First-principles data

crystal  symmetry  system  theory  result  experiment
Fe8Rh3Al  P4mm  -  r²SCAN  max. atomic moment 3.43 μ_B; net magnetization 1.91 T; magnitude of the spin polarization at the Fermi level 54 %; lowest energy among non-FM spin configurations, referenced to FM 12 meV per magnetic atom  -
cubic GaZr4Se8  F-43m  -  PBE  crystallographic density Dx 5.43 g/cm3; formation energy with respect to competing phases 47 meV atom⁻¹; crystal binding energy relative to isolated atoms 4.93 eV per atom; density of states at the Fermi level 0.49 per eV per atom  -
orthorhombic KMn4AsSe3  Amm2  -  r²SCAN  V/N 27 A^3/atom  -
monoclinic NaSi2BO6  C2  -  HSE06  computed smallest direct gap 7.37 eV  -
U5BC2  R-3m  -  r²SCAN  computed energy gap 0.0 eV  -
monoclinic manganese oxyhydroxide  Cm  -  PBEsol  crystallographic density Dx 4.06 g/cm3  MnO(OH) (phase not stated): density = 4.3 g/cm³
orthorhombic beryllium carbonate  Pna21  -  r²SCAN  crystallographic density Dx 2.28 g/cm3; crystal binding energy relative to isolated atoms 6.00 eV per atom  -
cubic nickel monoboride  P213  -  r²SCAN  elastic shear modulus 107 GPa; tensile modulus 282 GPa  -
tetragonal NaTlTe2  I-42d  -  PBE  V/N 42 A^3/atom  -
triclinic (SO2)(SOF2)  P1  -  r2SCAN+D4  net magnetization 0.0 μB/atom  -
CuInGeSe4  I-4  -  r2SCAN+rVV10  incompressibility 45 GPa  -
orthorhombic iron(III) sulfide  Imm2  -  r²SCAN  net magnetization 0.0 μB/atom  -
hexagonal Pa3Os2RhP3  P-6m2  -  r²SCAN  V/N 18 A^3/atom  -
orthorhombic PbLuAgF6  Imm2  -  HSE06  net magnetization 0.0 μB/atom  -
KAg2SbS4  I-42m  -  r²SCAN  crystallographic density Dx 4.13 g/cm3; formation energy with respect to competing phases -1 meV atom⁻¹; crystal binding energy relative to isolated atoms 3.11 eV per atom  -
tetragonal hafnium oxide  -  -  r²SCAN  formation energy per atom -3.8 eV per atom  HfO2 (phase not stated): formation enthalpy = -1113.5 kJ/mol (298 K)
cubic ScW7  Im-3m  -  r²SCAN  formation energy per atom 0.1 eV per atom  -
orthorhombic FeTiF8  Pmn21  -  r2SCAN+U+rVV10  V/N 12 A^3/atom  -
orthorhombic calcium selenogallate  Cccm  -  r²SCAN  r2SCAN high-frequency relative permittivity 6.34  -
monoclinic C12N8S2  C2/m  -  r2SCAN+D4  crystallographic density Dx 1.71 g/cm3; formation energy with respect to competing phases 448 meV atom⁻¹  -
α-potassium bifluoride  -  -  r²SCAN  V/N 13 A^3/atom  volume = 13.68 Å³/atom (diffraction)
scheelite YLF  -  -  PBE0  computed smallest direct gap 11.06 eV; crystallographic density Dx 3.97 g/cm3; formation energy with respect to competing phases -30 meV atom⁻¹  optical gap = 10.7 eV (single crystal, reflection spectra), density = 3.995 g/cm³ (single crystal)
monoclinic NaFe2O3  P2  -  r2SCAN+U  crystallographic density Dx 4.78 g/cm3; formation energy with respect to competing phases 33 meV atom⁻¹  -
hexagonal Lu3Rh3As2  P-62m  -  r²SCAN  V/N 18 A^3/atom  -
orthorhombic La4Pt3Si2Te2  Imm2  -  PBE  crystallographic density Dx 8.60 g/cm3; crystal binding energy relative to isolated atoms 5.58 eV per atom; density of states at the Fermi level 0.28 per eV per atom  -
tetragonal CsLaMn4N4  P4/mmm  -  r²SCAN  net magnetization 0.0 μB/atom  -
tetragonal KInTe2  I4/mcm  -  an optimally tuned hybrid with spin-orbit coupling  computed energy gap 2.0 eV  -
trigonal Rb2SiTeO6  P-31c  -  r2SCAN+rVV10  V/N 14 A^3/atom  -
orthorhombic ScTi3B5O  Cmcm  spin polarisation off  r²SCAN  V/N 9 A^3/atom  -
monoclinic Cd2Cr3RhTe8  C2/c  -  r²SCAN  net magnetization 0.6 μB/atom  -
monoclinic Li5GeN3  C2/m  -  r2SCAN+rVV10  formation energy per atom -0.6 eV per atom  -
triclinic NaBTeO5  P-1  -  r²SCAN  crystallographic density Dx 4.96 g/cm3; crystal binding energy relative to isolated atoms 4.66 eV per atom  -